Ag3P11 (space group Cm, No. 8) (-3% biaxial strain parallel to (001)) was studied in SCAN, where its direction-averaged hole mass mh (harmonic mean) equals 0.356 m₀.
1T-silicon ditelluride was studied in r2SCAN+D4, where its DOS within ~0.2 eV of EF equals 0.421 states/eV per atom and its average vF equals 4.993 10⁵ m/s.
AlBNP (space group P3m1, No. 156) was studied in DFT-LDA, where its DOS within ~0.4 eV of EF equals 0.133 states/eV per atom.
BaCaBiBr (space group R-3m, No. 166) was studied in HSE06 hybrid DFT (remark: doubtful: it includes the strain energy of another functional's geometry), where its formation enthalpy equals -1.61 eV/atom.
Within HSE06 hybrid DFT, Ti6Al2PN (space group C2/m, No. 12) is found to have a DOS within ~0.2 eV of EF of 0.469 states/eV per atom.
Within evGW0@r2SCAN, C2H2N2S2 (space group Pbca, No. 61) (under 4.5 GPa) (remark: doubtful: the cells may differ in a second way, such as a distortion that only some of them made, so their differences needn't come from the stated change) is found to have a calculated VBM–CBM gap of 4.73 eV.
Within HSEsol+SOC, NbMo4PtAl2 (space group Pm, No. 6) is found to have a calculated VBM–CBM gap of 0.00 eV.
ZrPdPtTl (space group F-43m, No. 216) was studied in OFR2, where its formation enthalpy equals -0.58 eV/atom.
Ni2CoAl3 (space group Cmmm, No. 65) was studied in DFT (PBEsol), where its DOS within ~0.2 eV of EF equals 0.581 states/eV per atom.
W2RuPt2Si4 (space group P3m1) was studied in DFT (PBEsol) (remark: without LO-TO splitting), where its highest phonon wavenumber at q = 0 (without LO–TO splitting) equals 354 cm^-1.
Within HSE06+D3, C6H9N3Se2 (space group P21) is found to have an atomic volume of 13.3 Å³/atom.
Within DFT (PBEsol), FeV2Si2 (space group P4/mbm) is found to have an atomic volume of 12.3 Å³/atom.
Sm4SbSe3 (space group I4/mmm, No. 139) (-3% biaxial (001) strain at constant perpendicular cell length) was studied in DFT (PBEsol), where its magnetization M equals 2.86 Bohr magnetons per atom.
Cs2CuAuCl6 (space group I4/mmm, No. 139) was studied in GAM, where its softest optical mode frequency at q = 0 (negative if unstable) equals 39.52 cm^-1.
ZnCN2 (zinc carbodiimide) (space group R-3m, No. 166) was studied in r2SCAN meta-GGA, where its calculated VBM–CBM gap equals 2.51 eV. In the lab, ZnCN2 (I-42d) shows a band gap of 4.32 eV (indirect gap).
InAl3N2As2 (space group Cmm2, No. 35) was studied in OFR2 (remark: doubtful: it relaxed to a cell whose proportions differ from the given one's by over 8%), where its DOS within ~0.2 eV of EF equals 0.154 states/eV per atom.
Within r2SCAN+rVV10, Hf5SSe4Te5 (space group P3m1, No. 156) is found to have a DOS within ~0.4 eV of EF of 0.220 states/eV per atom.
Within r2SCAN meta-GGA, NaAuTe2 (space group C2/m, No. 12) (-1% biaxial strain parallel to (001)) (remark: doubtful) is found to have a lattice parameter c of 6.895 angstrom and a strain along the (001) plane normal of 0.780 %.
Within DD-r2SCANH, CO (carbon monoxide) (space group Pnma, No. 62) (under 1 GPa) is found to have a calculated smallest valence-to-conduction band gap at the same k-point of 11.08 eV.
orthorhombic tridymite (silicon(IV) oxide) (space group C2221, No. 20) (+1% [100] uniaxial strain) was studied in DFT (PBEsol) (remark: doubtful), where its direction-averaged hole mass mh (harmonic mean) equals 2.306 m₀.
Within DFT-LDA, Sn3Se4Te2 (space group Cm, No. 8) (under 4.5 GPa) is found to have a DOS within ~0.2 eV of EF of 0.404 states/eV per atom.
C14H16N2S6 (space group P-1, No. 2) (under 4 GPa) was studied in r2SCAN+D3(BJ), where its cell length a equals 4.123 angstrom, its cell length b equals 9.154 angstrom, its lattice parameter c equals 9.602 angstrom, its ρ equals 1.896 g/cc and its mean distance to the closest neighbouring atom equals 1.238 angstrom.
Mg4SSe3 (space group Amm2, No. 38) (+3.6% biaxial (001) strain at constant perpendicular cell length) was studied in mTASK, where its electron effective mass m* equals 0.30 m₀.
Within rev-vdW-DF2, NbWMoS6 (space group P3m1, No. 156) (-3% [11-20] uniaxial strain) is found to have a DOS within ~0.2 eV of EF of 0.292 states/eV per atom.